First-principles data

cubic SrRuO3 (space group Pm-3m) by r2SCAN → cell volume per atom 12.2 A^3/atom [lab value: SrRuO3 (Pnma): volume 12.08 Å³/atom (diffraction)]